r2SCAN+D3 gives BiNbO4 [Cc] a volume of 13.9 Å³/atom. In the lab, BiNbO4 (P-1) shows a volume of 13.55 Å³/atom (diffraction).
r2SCAN+rVV10 gives Tl2SeO3 [C2/m] a volume of 19.6 Å³/atom.
PBE predicts that MnVSe [F-43m] has a volume of 14.2 Å³/atom.
r2SCAN+rVV10 predicts that CaPb3Br8 [Pm-3m] has a volume of 31.9 Å³/atom.
r2SCAN+rVV10 gives Au3OI [R3m] a volume of 22.2 Å³/atom.
r2SCAN+rVV10 predicts that Na2CdSe2 [I-42d] has a volume of 25.5 Å³/atom.
r2SCAN+rVV10 gives AgBiBr4 [P2/c] a volume of 31.0 Å³/atom.
r2SCAN+rVV10 gives KBrCl4 [I4/mcm] a volume of 28.8 Å³/atom.